At the DFT (r2SCAN) level, CsRb2Na3As2 in R-3m shows a calculated min. direct gap of 0.635 eV.

At the DFT (r2SCAN) level, Cd3PCl3 in Pm shows an average electron effective mass of 0.26 m0.

According to PBEsol+U, MgCu2SiO3Se in Cm has an average electron effective mass of 0.31 m0.

At the DFT (r2SCAN) level, TaMn4Ru in F-43m (+2% biaxial strain parallel to (111)) (remark: without LO-TO splitting) shows a highest phonon wavenumber at q = 0 (without LO–TO splitting) of 268 cm-1.

At the hybrid DFT (HSE06) level, Ti2GaC in R3m shows a lowest optical phonon frequency at Γ (imaginary shown as negative) of 117.3 cm-1.

According to DFT (r2SCAN), GeSi2 in I4_1/amd (0.5 GPa) (remark: without LO-TO splitting) has a highest phonon wavenumber at q = 0 (without LO–TO splitting) of 493 cm-1.

At the DFT (r2SCAN) level, Sc2YAlN4 in P4mm (fixed Sc2InAlN4 cell) shows a lowest optical phonon frequency at Γ (imaginary shown as negative) of -183.8 cm-1.

At the r²SCAN+rVV10 level, Y3O in P6_322 shows a volume of 23.1 Å3/atom.

At the M06-SX level, RbK3Zn2As2H2 in Pm (-1.2% axial strain in the [001] direction) shows a calculated band gap of 2.34 eV.

At the DFT (r2SCAN) level, TiNb2AlC2 in P3m1 shows a formation energy from the elements of -0.78 eV per atom.

At the hybrid DFT (HSE06) level, Ti4PAsBiSb in P2/m (-1.5% biaxial strain in the (001) plane) shows a density of electronic states g(E) within roughly 0.2 eV on either side of the Fermi level of 0.430 states/eV per atom, a strain energy of 4.905 meV per atom and a mean in-plane stress σ∥ (positive = tensile) of -2.644 GPa.

At the DFT-LDA level, InGaO3 II (+0.8% biaxial strain parallel to (11-20)) shows a calculated min. direct gap of 1.605 eV. In experiments on unstrained InGaO3 (β-Ga2O3 type, C2/m), the band gap is 3.3 eV (approximate).

At the MGGAC level, Sr3STe2 in P-3m1 (on the lattice of Ba3STe2) shows a calculated min. direct gap of 3.372 eV.

According to DFT (r2SCAN), Sr2PtAl in R3m (+2% uniaxial strain along [11-20]) has a calculated band gap of 0.00 eV.

According to mBEEF, RbAuS2O8 in P-1 has a calculated band gap of 2.32 eV.

According to DFT (PBEsol), Ra2YPO6 in Fm-3m has a formation energy from the elements of -2.78 eV per atom.

At the r²SCAN+SOC level, TaTi2N3 in P31m shows a density of electronic states g(E) within roughly 0.4 eV on either side of the Fermi level of 0.650 states/eV per atom.

At the DFT (PBEsol) level, LaCoGe3 in I4mm shows a volume of 18.1 Å3/atom. Experiment gives it a volume of 18.67 Å³/atom (diffraction).

At the DFT (PBEsol) level, WN2 in P-6m2 (+2.4% biaxial strain in (10-10), no Poisson relaxation) (remark: without LO-TO splitting) shows a highest phonon wavenumber at q = 0 (without LO–TO splitting) of 947 cm-1.

According to LDA+U, CsNaCdS2 in I-4m2 has an average electron effective mass of 0.23 m0.

According to DFT (r2SCAN), In4P3N in Cm (remark: without LO-TO splitting) has a highest phonon wavenumber at q = 0 (without LO–TO splitting) of 466 cm-1.

At the DFT (PBEsol) level, Be3ZnSe4 in Amm2 shows a calculated min. direct gap of 2.322 eV.

According to DFT (PBEsol), Mg2TiSe4 in Fd-3m (1.5 GPa) (remark: without LO-TO splitting) has a highest phonon wavenumber at q = 0 (without LO–TO splitting) of 335 cm-1.

According to DFT (r2SCAN), MgZnSeTe in Cc has a volume of 27.6 Å3/atom.